DFT results

hexagonal gallium nitride, structure relaxed at the r²SCAN level by HSE06 (remark: on the structure from r²SCAN) => electronic dielectric constant 5.13 [experiment: electronic permittivity 5.35 (hexagonal, 298 K)]
antifluorite magnesium germanide by rVV10 => volume per atom 22.2 Å³ per atom
orthorhombic copper germanate, r2SCAN+rVV10 optimized structure by HSE06 (remark: on the structure from r²SCAN+rVV10) => electronic dielectric constant 3.50 [experiment: electronic permittivity 3 (along y, axis labelled y in source)]
C16 Zr2Ni [I4/mcm] by vdW-DF3-opt2 => enthalpy of formation -0.36 eV/atom [experiment: formation enthalpy -93.5 kJ/mol (by direct synthesis calorimetry)]
FeSi-type osmium monosilicide by GGA-PBE => enthalpy of formation -0.35 eV/atom [experiment: formation enthalpy -65.2 kJ/mol (298 K)]
A15 vanadium-gallium by optB86b-vdW => magnetic moment 0.00 Bohr magnetons per atom
Zr3Al [Pm-3m, No. 221] by AM05 => Zr spin moment 0.00 μB
B20 PtAl [P213] by LDA => lattice constant a 4.834 angstrom [experiment: a = 4.863 Å (FeSi type, powder XRD with LaB6 standard)]
pentatitanium trisilicide [P63/mcm, No. 193] by GGA-PBE => stiffness matrix element C33 268 GPa, stiffness matrix element C44 92.8 GPa, stiffness matrix element C66 84.8 GPa [experiment: C33 268 GPa (hexagonal Ti5Si3, 298 K), C44 93 GPa (hexagonal Ti5Si3, 298 K), C66 89.3 GPa (single crystal, rectangular parallelepiped resonance)]
alpha-cesium antimony chloride [P321, No. 150], r2SCAN+rVV10 optimized structure by HSE06 => computed direct gap E_g^dir 2.99 eV [experiment: Cs3Sb2Cl9 (orthorhombic beta phase, Pnma): optical gap 2.86 eV (UV-vis absorption)]
B2 TmCd by RPBE => shear modulus (isotropic average) 26.8 GPa, polycrystalline elastic modulus E 69.1 GPa, Poisson coefficient ν in the isotropic approximation 0.289, stiffness matrix element C11 72.5 GPa, stiffness matrix element C12 45.7 GPa, stiffness matrix element C13 45.7 GPa
Zr2InC MAX phase by BLYP => enthalpy of formation -0.67 eV/atom
β-NaFeO2-type zinc germanium nitride by r²SCAN+rVV10 => computed direct gap E_g^dir 2.30 eV [experiment: band gap 3.2 eV (powder, diffuse reflectance at room temperature)]
Mg7Si4O14(OH)2 [C2] by rev-vdW-DF2 => lattice constant a 10.254 angstrom, unit-cell edge length b 11.666 angstrom, lattice parameter c 5.699 angstrom, angle β between lattice vectors a and c 126.47 degrees
1T-hafnium ditelluride [P-3m1, No. 164] by MS2 => lattice constant a 3.902 angstrom, lattice parameter c 6.821 angstrom [experiment: a = 3.951, c = 6.659 Å (CdI2 type)]
rhombohedral boron carbide by PBE0 => K_0 240 GPa [experiment: bulk modulus 254 GPa (rhombohedral, 298 K)]